Calculated properties

HISS run on orthorhombic Mo2C(110) slab, 7.4 Å thick finished: calculated electronic band gap = 0.00 eV [experimental value: bulk Mo2C (Pbcn): band gap = 0 eV (a metal, no gap)]